DFT results

According to SCAN, defect chalcopyrite zinc thiogallate (I-4) ((001) biaxial strain, ε = +1%) has a CBM effective mass of 0.24 m_0.
According to DFT (r2SCAN), PbAl2HfO6 (I-42m) has a hole conductivity effective mass (directional harmonic mean) of 0.765 m_0.
According to DFT-PBEsol, AgPt3Au2 (C2) ((001) biaxial strain, ε = +0.8%) has a mean atomic volume of 16.0 Å³/atom.
According to DFT (r2SCAN), Ag3Cu3Sn2 (Pm) (remark: doubtful: it includes the strain energy of another functional's geometry) has a ΔEf of 0.08 eV/atom.
According to DFT-PBE, CdHgMg2Se4 (Pmm2) (+4.5% shear deformation between [010] and [100]) (remark: without LO-TO splitting) has a highest-frequency Γ mode without LO–TO splitting of 269 cm^-1.
According to PBE+D3, ordered Ge0.75Si0.25O2 (R-3) (uniaxial strain ∥ [1-100]: +1.6%) has a CBM effective mass of 0.19 m_0.
According to DFT-PBE, 2H-silicon carbide (P6_3mc) has an energy relative to zinc blende of 2.93 meV/atom.
According to DFT-PBEsol, Cu4CoPtNi2 (P4/mmm) has a total magnetic moment per atom of 0.32 μB/atom.
According to DFT-PBEsol, chalcopyrite copper gallium selenide (uniaxial strain ∥ [110]: +1%) has a minimum optical phonon frequency ω_min at the Γ point (imaginary modes negative) of 63.03 cm^-1.
According to PET-OMAD-S (machine-learned potential), In4GaAlP6 (Cm) has a minimum optical phonon frequency ω_min at the Γ point (imaginary modes negative) of 53.12 cm^-1.
At the DFT-PBEsol level, CaF2-type cobalt disilicide shows a mean atomic volume of 12.5 Å³/atom. In the lab, it shows a volume of 12.87 Å³/atom (diffraction).
At the DFT (LDA) level, Hf2SnSiO8 (I-4m2) (+1% biaxial strain in the (001) plane) shows a calculated bandgap of 3.54 eV.
At the PET-OMat-S (machine-learned potential) level, B6AlSb7 (Cm) (remark: without LO-TO splitting) shows a highest-frequency Γ mode without LO–TO splitting of 583 cm^-1.
At the DFT (LDA) level, natisite-type Li2TiGeO5 (5 GPa) shows a CBM effective mass of 2.51 m_0.
At the DFT (LDA) level, KScBr4 (Cmmm) (+3% shear deformation between [001] and [100]) shows a hole conductivity effective mass (directional harmonic mean) of 2.022 m_0, a ΔE vs. the undeformed cell of 1.957 meV/atom and a σ_shear of 0.649 GPa.
At the PET-OMat-S (machine-learned potential) level, B2 GdAg (remark: without LO-TO splitting) shows a highest-frequency Γ mode without LO–TO splitting of 98 cm^-1.
According to DFT-PBE, CaBaHf2O6 (Amm2) (remark: doubtful) has a hole conductivity effective mass (directional harmonic mean) of 2.024 m_0.
At the GFN1-xTB (tight binding) level, Ga3Al4P7 (R3m) (R3m site ordering, fraction of unlike pairs = 14%) shows an energy per atom referenced to the R3m-ordered phase with 43% unlike pairs of 20.36 meV/atom.
At the DFT-PBEsol level, YInN2 (P4/nmm) shows a hole conductivity effective mass (directional harmonic mean) of 0.707 m_0.
At the DFT-PBE level, TiGeSi (Fdd2) shows an electronic density of states near the Fermi level (within about 0.2 eV) of 0.363 states/eV per atom.
At the HSE06@PBE level, Pb2HfSnO6 (Pmm2) shows a calculated direct band gap of 3.750 eV.
According to DFT (r2SCAN), lithium nitride (P6/mmm) has a minimum optical phonon frequency ω_min at the Γ point (imaginary modes negative) of -30.01 cm^-1, an orientationally averaged electronic relative permittivity εr,∞ of 5.116 and a polarization-averaged long-wavelength refractive index of 2.262. Measurements on Li3N (P6/mmm) find a refractive index of 2.12 (at 589 nm).
At the DFT (r2SCAN) level, MnFe2Ni9 (P-3m1) (-1.5% biaxial strain in the (0001) plane) shows a total magnetic moment per atom of 1.33 μB/atom.
At the DFT-PBE level, Ta2ZnSi (Pmmm) shows a minimum optical phonon frequency ω_min at the Γ point (imaginary modes negative) of -45.68 cm^-1.